Computed values

formula; space group; theory; result; expt.
TlSeCl; P2; r2SCAN+rVV10; average volume per atom 28.3 Å³ per atom; -
Mg2Ga2Se4S; P-3m1, No. 164; rev-vdW-DF2; average volume per atom 22.9 Å³ per atom; -
CdI2-type PdTe2; -; phonons alone in r2SCAN, at 300 K; electron mean free path λ at room temperature (r2SCAN) 6.9 nm; -
Ca3SiO; P63/mmc; HSE06 hybrid DFT; theoretical Eg 0.95 eV; Ca3SiO (Pnma): band gap = 0.87 eV (powder, diffuse reflectance)